First-principles data

Compound & Symmetry & Case & Method & Remark & Result & expt. \\
\hline
Te$_{2}$Cl & P-1, No. 2 & without spin polarization & r2SCAN+D4 & - & ΔE$_{f}$ -0.21 eV per atom & - \\
PbZn$_{2}$SnO$_{6}$ & R3, No. 146 & - & r2SCAN+rVV10 & - & net spin moment 0.00 μB/atom & - \\
ordered Ba$_{0.5}$Ca$_{0.5}$SiN$_{2}$ & P2$_{1}$, No. 4 & - & r²SCAN & - & volume per atom 14.2 A^3/atom & - \\
CaGeO2(OH)2 & P21/c & - & GGA-PBE & - & ΔE$_{f}$ -1.71 eV per atom & - \\
Ca$_{2}$CuFeN$_{2}$ & P4$_{2}$/mcm, No. 132 & - & r²SCAN & - & net spin moment 0.00 μB/atom & - \\
LuAu$_{2}$Sn & Fm-3m, No. 225 & - & r²SCAN & - & crystal density 13.81 g/cm^3; signed distance to the hull of all other phases (positive above) 78 meV/atom; cohesive energy E$_{c}$ 4.24 eV per atom; total density of states (TDOS) at E$_{F}$ 0.30 per eV per atom & - \\
CuHgAlI$_{6}$ & C2, No. 5 & - & r2SCAN+rVV10 & - & ΔE$_{f}$ -0.47 eV per atom & - \\
RbCdAs & P-6m2 & - & r²SCAN & - & ΔE$_{f}$ -0.52 eV per atom & - \\
LaRhTe & Pnma, No. 62 & - & GGA-PBE & - & crystal density 8.24 g/cm^3; signed distance to the hull of all other phases (positive above) -6 meV/atom; cohesive energy E$_{c}$ 5.25 eV per atom; total density of states (TDOS) at E$_{F}$ 0.08 per eV per atom & - \\
Tl$_{2}$HfBr$_{6}$ & P4/mnc, No. 128 & - & r2SCAN+rVV10 & - & crystal density 6.27 g/cm^3; signed distance to the hull of all other phases (positive above) -63 meV/atom; cohesive energy E$_{c}$ 3.61 eV per atom & - \\
LaAc$_{3}$Fe$_{4}$O$_{12}$ & P4$_{2}$/mmc, No. 131 & - & r2SCAN+U & - & largest atomic magnetic moment 3.91 μB; magnetization 0.00 T; energy gain of the FM state over the most stable alternative spin configuration -271 meV per magnetic atom & - \\
Rb$_{2}$MgSbI & P4/nmm, No. 129 & - & optB86b-vdW & - & ΔE$_{f}$ -0.97 eV per atom & - \\
Ba$_{3}$Fe$_{8}$Ge$_{2}$As$_{6}$ & Amm2, No. 38 & - & GGA-PBE & - & crystal density 5.93 g/cm^3; signed distance to the hull of all other phases (positive above) 105 meV/atom; cohesive energy E$_{c}$ 4.07 eV per atom; total density of states (TDOS) at E$_{F}$ 0.61 per eV per atom & - \\
YZn$_{3}$N$_{3}$ & R-3m, No. 166 & - & HSE & - & calculated electronic band gap 1.79 eV & - \\
Tl$_{3}$OI & Pnma, No. 62 & - & HSE & - & calculated electronic band gap 0.83 eV & - \\
pre-perovskite PbTiO$_{3}$ & I4/m, No. 87 & - & r2SCAN+rVV10 & - & crystal density 6.98 g/cm^3; signed distance to the hull of all other phases (positive above) 21 meV/atom; cohesive energy E$_{c}$ 5.89 eV per atom & PbTiO3 (P4mm): density = 7.9 g/cm³ (single crystal) \\
Cs6V2Br5F7 & P4/mmm & - & r2SCAN+U & the magnetic order is undecided & largest atomic magnetic moment 1.50 μB; magnetization 0.09 T & - \\
Eu$_{2}$IBrF$_{2}$ & P2$_{1}$/m, No. 11 & - & r2SCAN+rVV10 & - & modulus of elasticity in shear 18 GPa; Young's modulus 45 GPa & - \\
TiMo$_{2}$N$_{3}$ & P6$_{3}$/mmc, No. 194 & - & GGA-PBE & - & ΔE$_{f}$ -0.76 eV per atom & - \\
TmAgTe2 & I-42d & - & r2SCAN+rVV10 & - & volume per atom 35.7 A^3/atom & - \\
AgYTe$_{2}$ & R-3m, No. 166 & - & r²SCAN & - & volume per atom 29.3 A^3/atom & - \\
Li$_{7}$SnGe & Cmmm, No. 65 & - & GGA-PBE & - & volume per atom 16.5 A^3/atom & - \\
CmH$_{2}$ & Fm-3m, No. 225 & - & r²SCAN & - & largest atomic magnetic moment 6.39 μB; magnetization 0.00 T; magnitude of the spin polarization at the Fermi level 0.0 %; energy gain of the FM state over the most stable alternative spin configuration -31.5 meV per magnetic atom & - \\
Na$_{3}$CoO$_{3}$ & P-1, No. 2 & - & GGA-PBE & - & volume per atom 14.2 A^3/atom & volume = 13.78 Å³/atom (diffraction) \\